DFT results

formula & space group & system & theory & remark & result & lab value \\
\hline
fluorite CeO$_2$(111) & - & 6.3 Å film & r²SCAN & - & theoretical electronic band gap 2.1 eV & bulk CeO2 (Fm-3m): optical gap = 3.25 eV (from O 2p to Ce 4f states, at an unstated temperature, by diffuse reflectance) \\
intermetallic SnBi(100) & I$\bar{4}$m2, tetragonal & 18.6 Å film & r²SCAN & - & vacuum work function 4.0 eV & - \\
ordered Ga$_{0.5}$Al$_{0.5}$P(11$\bar{2}$0) & R3m, rhombohedral & 3.9 Å film & HSE06@PBE & - & electron affinity 3.5 eV & - \\
MgZnO2 & P4/mmm & (110) surface, 4.3 Å film & DFT-LDA & - & theoretical electronic band gap 1.2 eV & Mg0.5Zn0.5O (alloy): band gap = 4.5 eV (film, metastable solid solution) \\
AsNa$_6$PS$_8$ & P$\bar{4}$, tetragonal & - & GGA-PBEsol & - & E$_{form}$ -0.8 eV atom⁻¹ & - \\
pyrite-type Se$_2$Zn(110) & - & 8.8 Å film & GGA-PBEsol & - & avg. NN distance r$_{NN}$ 2.429 Å; film thickness t from the outermost nuclear positions 8.716 Å; shortest interatomic distance d$_{min}$ 2.368 Å & - \\
TaNbGa6 & Cmme & (110) surface, 4.6 Å film & MACE-MPA-0 (machine-learned potential) & - & specific surface energy 1.0 J m⁻² & - \\
Ge$_2$HfO$_8$Zr & Pm, monoclinic & - & GGA-PBE & - & effective mass of electrons 0.69 m0 & - \\
indium gallium aluminum antimonide (In$_2$Ga$_2$AlSb$_5$) & R3m, rhombohedral & - & revTPSS & doubtful: it includes the strain energy of another functional's geometry & E$_{form}$ 0.0 eV atom⁻¹ & - \\
thallium indium lead iodide (TlInPb$_2$I$_6$) & Amm2, orthorhombic & - & GGA-PBE & - & In–neighbour distance averaged over the 8 closest atoms 3.712 Å & - \\
TiTaGe2Si2 & C2 & - & GGA-PBEsol & - & density of states within about 0.4 eV of the Fermi energy 0.308 states/eV per atom & - \\
BaSeO3 & P21/m & - & GGA-PBE & doubtful: it includes the strain energy of another functional's geometry & E$_{form}$ -1.9 eV atom⁻¹ & formation enthalpy = -1041 kJ/mol \\
Ge$_2$SbScTe$_5$ & P3m1, trigonal & $\mathrm{Hf_{Sc}}$ defect, 1 in 4 & rSCAN & doubtful: it includes the strain energy of another functional's geometry & substitutional energy 1.5 eV & - \\
nickel cobalt silicide (NiCo$_3$Si$_8$) & Cmmm, orthorhombic & $\mathrm{Co_{Si}}^{0}$ defect (next to 4 Co), 24-atom cell & GGA-PBEsol & doubtful & maximum local spin moment 0.523 Bohr magnetons & - \\
Pb2MoWO8 & I-4 & - & GGA-PBE & - & volume 16 Å³/atom & - \\
intermetallic TiTaWMo & Cmm2, orthorhombic & - & DFT-LDA & - & unit-cell parameter a 3.159 Å; cell parameter along the b axis 4.509 Å; cell length c 8.744 Å; crystal density 13.56 g/cm³; avg. NN distance r$_{NN}$ 2.673 Å; shortest interatomic distance d$_{min}$ 2.645 Å & - \\